According to MACE-MPA-0 (machine-learned potential), Fe6PtCo in P4/mmm (+1.5% biaxial strain in the (110) plane) has a volume per atom of 13 Å3/atom. According to DFT (LDA), cubic boron nitride has a volume per atom of 6 Å3/atom. Experimentally, it has a volume of 5.91 Å³/atom (diffraction).